formula  symmetry  theory  result  experimental value
SmRhSn  P-62m  r2SCAN  orientation-averaged linear expansion coefficient α(300 K) 11.3 ppm/°C; direction-averaged linear thermal expansivity at 300 K from a full quasi-harmonic calculation 12.6 ppm/°C; electronic thermal expansion coefficient αel 0.1 ppm/°C; thermodynamic Gruneisen parameter (300 K) 1.97; rate of pressure rise with temperature at constant volume at 300 K 3.7 MPa/K; relative volume increase due to zero-point motion 0.29 % of volume  -
Ti4Cu2O  Fd-3m  r2SCAN  orientation-averaged linear expansion coefficient α(300 K) 8.7 ppm/°C; mean coefficient of linear thermal expansion from 300 to 1000 K 9.6 ppm/°C; direction-averaged linear thermal expansivity at 300 K from a full quasi-harmonic calculation 9.0 ppm/°C; thermodynamic Gruneisen parameter (300 K) 1.51; rate of pressure rise with temperature at constant volume at 300 K 4.2 MPa/K; relative volume increase due to zero-point motion 0.57 % of volume  -
TaPd  P4/nmm  r2SCAN  orientation-averaged linear expansion coefficient α(300 K) 7.3 ppm/°C; mean coefficient of linear thermal expansion from 300 to 1000 K 7.5 ppm/°C; direction-averaged linear thermal expansivity at 300 K from a full quasi-harmonic calculation 7.6 ppm/°C; thermodynamic Gruneisen parameter (300 K) 1.93; rate of pressure rise with temperature at constant volume at 300 K 4.7 MPa/K; relative volume increase due to zero-point motion 0.23 % of volume  -
zinc-blende BeS  F-43m  r2SCAN  orientation-averaged linear expansion coefficient α(300 K) 6.6 ppm/°C; mean coefficient of linear thermal expansion from 300 to 1000 K 8.9 ppm/°C; direction-averaged linear thermal expansivity at 300 K from a full quasi-harmonic calculation 6.8 ppm/°C; thermodynamic Gruneisen parameter (300 K) 0.91; rate of pressure rise with temperature at constant volume at 300 K 1.9 MPa/K; relative volume increase due to zero-point motion 1.04 % of volume  -
VTe2  C2/m  r2SCAN+rVV10  orientation-averaged linear expansion coefficient α(300 K) 15.5 ppm/°C; electronic thermal expansion coefficient αel 0.1 ppm/°C; thermodynamic Gruneisen parameter (300 K) 0.94; rate of pressure rise with temperature at constant volume at 300 K 1.5 MPa/K; relative volume increase due to zero-point motion 0.43 % of volume; mean atomic volume Vat (T = 300 K) 26.27 A^3/atom  volume = 24.47 Å³/atom (diffraction)
Ga3AlP4  P-43m  r2SCAN  orientation-averaged linear expansion coefficient α(300 K) 4.9 ppm/°C; mean coefficient of linear thermal expansion from 300 to 1000 K 5.7 ppm/°C; direction-averaged linear thermal expansivity at 300 K from a full quasi-harmonic calculation 4.9 ppm/°C; thermodynamic Gruneisen parameter (300 K) 0.73; rate of pressure rise with temperature at constant volume at 300 K 1.3 MPa/K; relative volume increase due to zero-point motion 0.47 % of volume  -
Ta2Si  I4/mcm  r2SCAN  orientation-averaged linear expansion coefficient α(300 K) 5.5 ppm/°C; mean coefficient of linear thermal expansion from 300 to 1000 K 6.0 ppm/°C; direction-averaged linear thermal expansivity at 300 K from a full quasi-harmonic calculation 5.7 ppm/°C; thermodynamic Gruneisen parameter (300 K) 1.60; rate of pressure rise with temperature at constant volume at 300 K 3.8 MPa/K; relative volume increase due to zero-point motion 0.28 % of volume  -
CrGe  P213  r2SCAN  orientation-averaged linear expansion coefficient α(300 K) 23.0 ppm/°C; direction-averaged linear thermal expansivity at 300 K from a full quasi-harmonic calculation 25.0 ppm/°C; electronic thermal expansion coefficient αel -0.1 ppm/°C; thermodynamic Gruneisen parameter (300 K) 1.83; rate of pressure rise with temperature at constant volume at 300 K 4.9 MPa/K; relative volume increase due to zero-point motion 0.86 % of volume  -
Ag4(SO4)Te  P2_13  r2SCAN  orientation-averaged linear expansion coefficient α(300 K) 15.7 ppm/°C; mean coefficient of linear thermal expansion from 300 to 1000 K 16.4 ppm/°C; direction-averaged linear thermal expansivity at 300 K from a full quasi-harmonic calculation 17.2 ppm/°C; thermodynamic Gruneisen parameter (300 K) 1.02; rate of pressure rise with temperature at constant volume at 300 K 2.0 MPa/K; relative volume increase due to zero-point motion 0.56 % of volume  -